Within PET-OMAD-S (machine-learned potential), orthorhombic YTlBr₄ in No. 65 (+1.5% strain applied along the [001] axis) is found to have a volume per atom of 38 Å³/atom. tetragonal NaMgSb in No. 129 was studied in PET-MAD-S 1.6 (machine-learned potential), where its volume per atom equals 27 Å³/atom. In the lab, NaMgSb (P4/nmm) shows a volume of 27.57 Å³/atom (diffraction). Within LDA, tetragonal KLaZr₂O₆ in No. 121 (under 3 GPa) is found to have a volume per atom of 13 Å³/atom. Mg7Li in P-6m2 (-0.5% biaxial strain in the (0001) plane) was studied in MEAM (force field), where its volume per atom equals 23 Å³/atom. orthorhombic Sr₂PdAu₃Ge₄ in No. 72 (Ibam-ordered, unlike-pair fraction 25%) was studied in r²SCAN, where its volume per atom equals 21 Å³/atom. orthorhombic zinc indate (ZnIn₂O₄) in No. 62 (under 4.5 GPa) was studied in SevenNet-0 (machine-learned potential), where its volume per atom equals 13 Å³/atom. Within MACE-MPA-0 (machine-learned potential), tetragonal niobium dioxide (NbO₂) in No. 141 (+1.5% strain applied along the [001] axis) is found to have a volume per atom of 13 Å³/atom. In the lab, unstrained NbO2 (I41/a) shows a volume of 11.59 Å³/atom (diffraction). Within GGA-PBEsol, monoclinic Cu₇Zn in No. 10 (-2% strain applied along the [100] axis) is found to have a volume per atom of 11 Å³/atom. NbN in Fm-3m was studied in GGA-PBE, where its volume per atom equals 11 Å³/atom. When it is measured, the volume is 10.47 Å³/atom (diffraction). rhombohedral potassium lutetium sulfide (KLuS₂) in No. 166 was studied in vdW-DF, where its volume per atom equals 26 Å³/atom. Experimentally, KLuS2 (R-3m) has a volume of 24.61 Å³/atom (301 K, diffraction). Hf2Ta3V2C7 in R3m (+2.4% biaxial strain in the (0001) plane) was studied in GGA-PBEsol, where its volume per atom equals 11 Å³/atom. Within PET-OMAD-S (machine-learned potential), monoclinic HfSi₃O₈ in No. 10 is found to have a volume per atom of 9 Å³/atom.